Calculated properties

ScInPbCl₆ (P312), fixed ScInPbBr₆ cell / PET-OMat-S (machine-learned potential) / lowest ω_opt(Γ) (< 0 if imaginary) -30.29 1/cm
Mg10GdY (C2/m) / DFT (PBEsol) / net magnetization 0.62 Bohr magnetons per atom
HfNb4 (Fmmm) / SOGGA / volume 18.0 Å³/atom
LiTaOsPb (F4̄3m) / r2SCAN meta-GGA / electron band mass 0.49 mₑ
NaCuCdS₂ (P3m1) / PET-OMat-S (machine-learned potential) / volume 20.6 Å³/atom
TiRhCo₂ (P4/mmm) / PBEsol+SOC / density of states within about 0.4 eV of the Fermi energy 1.327 states/eV per atom
Sn₄SSe₂Te (P2/m), fixed Pb₄SSe₂Te cell / DFT (PBEsol) / lowest ω_opt(Γ) (< 0 if imaginary) -89.86 1/cm
ZnIn₄Sb₄S (R3m) / PET-OMat-S (machine-learned potential) / volume 33.7 Å³/atom
Hf₂GeN (P6₃/mmc), (0001) biaxial strain, ε_∥ = +2.4%, ε_⊥ = 0 / DFT (PBEsol) / lowest ω_opt(Γ) (< 0 if imaginary) 59.59 1/cm
Ge4Sn3C (Pm) / HSE12s / calculated band gap 0.00 eV
LaTlSe₂ (P6₃/mmc) / DFT (PBEsol) / elastic stiffness coefficient c13 29.00 GPa / elastic stiffness coefficient c33 61.42 GPa / elastic stiffness coefficient c44 21.09 GPa / polycrystalline Poisson's ratio ν (Hill average) 0.298 / longitudinal wave velocity of the polycrystalline aggregate 3.118 km s⁻¹ / S-wave velocity of the polycrystalline material 1.673 km s⁻¹
VNb (Fd3̄m) / GW (G0W0@PBE) / density of states within about 0.2 eV of the Fermi energy 1.683 states/eV per atom / average band velocity magnitude at E_F 3.939 10⁵ m/s
SrLaAg2Ga2 (P-3m1) / SevenNet-l3i5 (machine-learned potential) / Hill shear modulus 17.88 GPa / Young's modulus (Voigt–Reuss–Hill average) 47.27 GPa / elastic stiffness coefficient c11 94.81 GPa / elastic stiffness coefficient c12 48.37 GPa / elastic stiffness coefficient c13 31.04 GPa / elastic stiffness coefficient c33 40.23 GPa
PtIn₂ (Fm3̄m) / N12 / density of states within about 0.2 eV of the Fermi energy 0.381 states/eV per atom / average band velocity magnitude at E_F 11.37 10⁵ m/s
Ti₂GaSb₃ (P4̄m2) / PET-OMAD-S (machine-learned potential) / E_form -0.44 eV/atom
LiInO2 (R-3m) / DFT (PBEsol) (remark: without LO-TO splitting) / ω_max(Γ) 485 1/cm
VNi₂Pd (P4/mmm) / DFT (PBEsol) / density of states within about 0.4 eV of the Fermi energy 1.079 states/eV per atom / near-E_F spin polarization 64.06 % / ω_max(Γ) of the simulation cell 268.1 1/cm / largest single-site spin moment (m_max) 1.018 μ_B / formation energy referenced to the Pm3̄m phases of VPd₃ and VNi₃ 40.12 meV atom⁻¹
MnP-type PtGe, biaxial ε_∥ = +3%, (001) plane / DFT (PBEsol) (remark: without LO-TO splitting) / ω_max(Γ) 240 1/cm
NbTi₅C₆ (P3̄m1) / PBEsol+SOC / density of states within about 0.4 eV of the Fermi energy 0.228 states/eV per atom
ZnGaSnSb₃ (Imm2) / r2SCAN+SOC / volume 30.7 Å³/atom
Au₂CdSnS₃Te (Cm) / PET-MAD-S 1.6 (machine-learned potential) / E_form -0.29 eV/atom
FeRh₂In (P4/mmm), under 3 GPa / DFT-LDA / density of states within about 0.2 eV of the Fermi energy 1.014 states/eV per atom / average band velocity magnitude at E_F 2.032 10⁵ m/s / near-E_F spin polarization -72.67 % / largest single-site spin moment (m_max) 3.036 μ_B
Zn₄SeS₂Te (Cm), +1.2% [100] uniaxial strain / PET-OMat-S (machine-learned potential) / volume 23.4 Å³/atom
NaCuC₂ (P4/mmm), biaxial ε_∥ = +1%, (110) plane / DFT (PBEsol) (remark: without LO-TO splitting) / ω_max(Γ) 1935 1/cm
LaMo2B2N (I4/mmm) / PBEsol+DMFT / maximum long-time d-shell magnetic moment in the paramagnetic phase 0.077 μ_B / largest equal-time local magnetic moment of any d shell 1.731 μ_B / quasiparticle mass enhancement 1.075
GaAs (P4₂/mnm), biaxial ε_∥ = +2.4%, (001) plane / GFN1-xTB (tight binding) / strain energy 8.204 meV atom⁻¹ / mean in-plane stress σ_∥ (positive = tensile) 2.153 GPa
SrZrF₆ (Fm3̄m) / PET-MAD-S 1.6 (machine-learned potential) (remark: without LO-TO splitting) / ω_max(Γ) 614 1/cm
CrRh₄ (I4/m), +1% [100] uniaxial strain, lateral dimensions fixed / r2SCAN meta-GGA (remark: without LO-TO splitting) / ω_max(Γ) 215 1/cm
Mg₃ZnGe₂O₈ (R3̄m) / HSE06 hybrid DFT / calculated minimum direct energy gap 4.406 eV
CrSi₂ (Fddd), biaxial ε_∥ = +1%, (001) plane / revM06 / calculated band gap 2.08 eV; vs experiment: unstrained CrSi2 (hexagonal C40, P6222): band gap 0.4 eV (quoted from earlier experiments)
CuAg₂C₃N₃Se₂S (Cm) / DFT (PBEsol) / directional harmonic mean hole mass ⟨1/m_h*⟩⁻¹ 0.577 mₑ / Hill shear modulus 8.96 GPa / Young's modulus (Voigt–Reuss–Hill average) 24.83 GPa / ω_max(Γ) of the simulation cell 2189 1/cm / formation energy referenced to the Cm phases of CuAg₂C₃N₃S₃ and CuAg₂C₃N₃Se₃ 1.898 meV atom⁻¹ / polycrystalline Poisson's ratio ν (Hill average) 0.385
TiNbZn₂ (P4/mmm), -2% [100] uniaxial strain / DFT (PBEsol) / lowest ω_opt(Γ) (< 0 if imaginary) 153.2 1/cm